DFT results

Calculations on ZrTiO4 (space group Cmmm) with DFT-PBEsol yield a unit-cell edge length a of 6.641 Å, a cell length b of 6.706 Å, a c lattice constant of 3.108 Å, a D$_{calc}$ of 4.873 g cm⁻³ and a ⟨d$_{NN}$⟩ of 1.986 Å. Experimentally, ZrTiO4 (orthorhombic, Pbcn) has a density of 5.15 g/cm³ (theoretical density from unit cell).

Calculations on Mg$_{5}$ZrCr$_{4}$O$_{15}$ (space group Pmm2) with PBE+U yield a volume of 12.8 A^3/atom.

With rev-vdW-DF2, we obtain for Ge$_{2}$NCl (space group Pmn2$_{1}$) a volume of 17.8 A^3/atom.

Calculations on rock-salt SnTe (under 1.5 GPa pressure) with SevenNet-l3i5 (machine-learned potential) yield a volume of 31.8 A^3/atom. In experiments on SnTe (Fm-3m) at ambient pressure, the volume is 31.11 Å³/atom (diffraction).

With PET-OMat-S (machine-learned potential), we obtain for Hf$_{2}$CrN$_{3}$ (space group P$\bar{3}$m1) (remark: not the ground state) an E$_{form}$ of -1.36 eV atom⁻¹.

With DFT (LDA), we obtain for CdHgSSe (space group P3m1) a min. optical phonon freq. at Γ (imag. as negative) of 23.70 cm^-1.

Calculations on Zn$_{2}$Sn$_{2}$C$_{3}$ (space group R3m) (at the lattice parameters of Zn$_{2}$Ge$_{2}$C$_{3}$) with DFT-PBEsol yield a near-Fermi-level density of states (DOS, window half-width ≈ 0.2 eV) of 0.154 states/eV per atom.

Calculations on HfTa$_{3}$CN$_{3}$ (space group Amm2) with DFT-PBE yield a near-Fermi-level density of states (DOS, window half-width ≈ 0.2 eV) of 0.291 states/eV per atom.

Calculations on MgF$_{2}$ (space group Imma) (initialized in the C2/m phase) with AM05 yield a calculated min. direct gap of 6.745 eV. As measured, MgF2 (P42/mnm) has a band gap of 12.4 eV (reflectance).

With DFT (LDA), we obtain for beta-quartz GeO$_{2}$ (space group P6$_{2}$22) a calculated min. direct gap of 2.921 eV. When GeO2 (rutile, P42/mnm) is measured, the optical gap is 5.35 eV (direct-allowed transition).

With MACE-MPA-0 (machine-learned potential), we obtain for Zr$_{3}$N$_{2}$O$_{3}$ (space group Cmc2$_{1}$) (+2% (100) biaxial strain) an E$_{strained}$ − E$_{unstrained}$ of 7.913 meV/atom and a mean in-plane stress (negative in compression) of 4.183 GPa.

With DFT-r2SCAN, we obtain for HfSi$_{3}$O$_{8}$ (space group P3m1) a D$_{calc}$ of 2.757 g cm⁻³, a ⟨d$_{NN}$⟩ of 1.633 Å, a unit-cell edge length a of 5.423 Å, a c lattice constant of 9.239 Å and a mean distance between the hafnium site and the 4 closest atoms of 1.900 Å.